DFT results

1. CuAu-type copper indium sulfide, -0.5% uniaxial strain along [110]: HSE06 cell volume per atom 21.4 Å³ per atom; vs measured: unstrained CuInS2 (I-42d): volume = 21.22 Å³/atom (diffraction)
2. HfNb3CN2 in Imm2: r2SCAN cell volume per atom 12.5 Å³ per atom